Simulation summary

ordered In₀.₅Al₀.₅P₀.₅Sb₀.₅ [R3m, rhombohedral], uniaxially strained by -1% along [11-20]
functional: GGA-PBE
V/N: 28.1 Å^3/atom

SbInSe₂Te [R3m, rhombohedral]
functional: GGA-PBE
remark: doubtful: the gap is so narrow that the bands may be crossed or inverted
theoretical direct band gap: 0.276 eV

Zr₃Ge₃N₈ [R-3m, rhombohedral]
functional: HSE06@PBE
theoretical direct band gap: 2.776 eV

cubic perovskite lead metastannate [Pm-3m, cubic]
functional: PBE+U
theoretical direct band gap: 2.021 eV
experimental value: PbSnO3 (Fd-3m): band gap = 2.8 eV (powder, UV-vis diffuse reflectance)

SnK₄Te₄ [P-43m, cubic]
functional: GGA-PBEsol
remark: doubtful
mean clamped-ion dielectric constant: 5.073
mean long-wavelength refractive index: 2.252

NiBa₃P₂O [P4/mmm, tetragonal]
functional: PET-OMat-S (machine-learned potential)
remark: without LO-TO splitting
highest Γ-point phonon frequency: 464 cm^-1

CrTi₂N₃ [Immm, orthorhombic], (001) biaxial strain, ε = -0.8%
functional: GGA-PBEsol
D(E) averaged from about 0.2 eV below to about 0.2 eV above EF: 0.360 states/eV per atom
spin polarization near the Fermi level: -20.46 %
highest spin moment of any atom: 1.943 μ_B
energy difference ΔE with respect to the unstrained lattice: 2.388 meV atom⁻¹
mean in-plane stress σ∥ (positive = tensile): -4.844 GPa

Sn₂Cu₃Ni₃ [Pmm2, orthorhombic], (100) biaxial strain, ε = +2%
functional: r²SCAN
V/N: 13.5 Å^3/atom